PET-OMat-S (machine-learned potential) gives Ta5VRhNi [Pmm2] a cell volume per atom of 16.3 Å^3/atom.
EAM (force field) predicts that WCu3 [Immm] has a cell volume per atom of 13.3 Å^3/atom.
r²SCAN+D3(BJ) predicts that C14H14N4S4 [P-1] has a cell volume per atom of 10.8 Å^3/atom.
HSE06 hybrid DFT predicts that SrGeBr6 [Fm-3m] has a cell volume per atom of 42.0 Å^3/atom.
GGA-PBEsol predicts that Tl3Na6SbAs2O12 [I222] has a cell volume per atom of 15.9 Å^3/atom.
r2SCAN meta-GGA gives Hf2WCo3AlGe2 [Pm] a cell volume per atom of 14.4 Å^3/atom.
HSE06 hybrid DFT predicts that LiH2OCl [Pmma] has a cell volume per atom of 11.3 Å^3/atom. When LiH2OCl (Cmcm) is measured, the volume is 11.10 Å³/atom (diffraction).
r²SCAN+D3(BJ) gives C6H7FO3 [P1] a cell volume per atom of 8.1 Å^3/atom. As measured, it has a volume of 8.39 Å³/atom (150 K, diffraction).
r²SCAN+D3(BJ) gives TaSnSe4 [P-3m1] a cell volume per atom of 24.1 Å^3/atom.
GGA-PBEsol predicts that Cu2ZnGeTe4 [I-4] has a cell volume per atom of 26.6 Å^3/atom.
GFN1-xTB (tight binding) predicts that NiAs-type AlAs [P6_3/mmc] (under biaxial strain of -2% in the (0001) plane) (remark: doubtful: it relaxed to a cell whose proportions differ from the given one's by over 8%) has a cell volume per atom of 16.3 Å^3/atom. Experiment gives unstrained AlAs (F-43m) a volume of 22.67 Å³/atom (diffraction).
PET-OMat-S (machine-learned potential) predicts that Ir4Mn [C2/m] has a cell volume per atom of 14.1 Å^3/atom.